DFT (LDA) run on CoNi₃Si₄ (R3), (0001) biaxial strain, ε = -1% finished: average DOS within approximately ±0.2 eV of the Fermi level = 0.312 states/eV per atom
HSE06@PBE run on β-Ga2O3 (C2/m), +3% uniaxial strain along [010], other dimensions held finished: calculated band gap = 3.36 eV [expt.: unstrained Ga2O3 (C2/m): band gap = 4.8 eV]
DFT (LDA) run on IrCu₂Al (R3m) finished: average DOS within approximately ±0.2 eV of the Fermi level = 0.449 states/eV per atom
DFT-r2SCAN run on Ca₂NiWO₆ (Fm3̄m) finished: largest local magnetic moment (spin contribution) = 1.671 μB [expt.: Ca2NiWO6 (P21/c): ordered moment = 1.94 μB (for Ni, at 10 K, by neutron diffraction, on a powder)]
DFT-PBEsol run on Pt3Ni3Sn2 (P-4m2), -1.6% uniaxial strain along [110] finished: volume = 14.3 Å3/atom
PBE+D3 run on wurtzite BeTe (P63mc) (remark: doubtful) finished: B_0 = 107 GPa [expt.: BeTe (F-43m): bulk modulus = 66.8 GPa]
PBE+D3(BJ) run on GaSe (gallium(II) selenide) (P6₃/mmc) finished: calculated band gap = 0.00 eV [expt.: GaSe (hexagonal): band gap = 2.03 eV (298 K)]
DFT-r2SCAN run on TiTaNbC₃ (Pm) finished: shortest Ti–neighbor distance in the first coordination shell = 2.178 angstrom, distance from titanium to the furthest atom in its first coordination sphere = 2.224 angstrom
revPBE+D3(BJ) run on MgTe₂ (magnesium ditelluride) (R3̄m) finished: ⟨v_F⟩ = 3.558 10⁵ m/s
HSE06@PBE run on PbPtHfO₄ (I4mm) finished: calculated band gap = 1.90 eV
DFT-PBE run on BiVTe₄ (Cmmm), P = 0.5 GPa finished: average DOS within approximately ±0.2 eV of the Fermi level = 0.877 states/eV per atom, electron spin polarization in an energy window around E_F = 32.16 %, largest local magnetic moment (spin contribution) = 1.448 μB
DFT-PBEsol run on NaCl-type lanthanum monoselenide finished: elastic tensor component C44 = 13.08 GPa, isotropic Poisson ratio (VRH) = 0.323, polycrystalline P-wave velocity = 4.283 km/s, shear sound speed (polycrystalline) = 2.192 km/s, θ_D from elastic constants = 241.4 K [expt.: Debye temperature = 231 K (calorimetric, low-temperature specific heat)]
DFT-PBEsol run on BaPbZrHfO6 (Pmmm), on the lattice of BaPbZrTiO6 finished: harmonic average of the effective mass of holes over crystal directions = 0.514 m0
PBE0@PBE run on BeZnO2 (P3m1), -0.75% biaxial strain in the (0001) plane finished: calculated band gap = 4.66 eV
r²SCAN+D3(BJ) run on ZrCl4 (P2/c) (remark: doubtful) finished: electron effective mass = 3.11 m0
GFN1-xTB (tight binding) run on ordered WSe₁.₅S₀.₅, 2D form, biaxially strained in plane by +2% finished: lowest optical phonon frequency at Γ (imaginary shown as negative) = 86.06 cm-1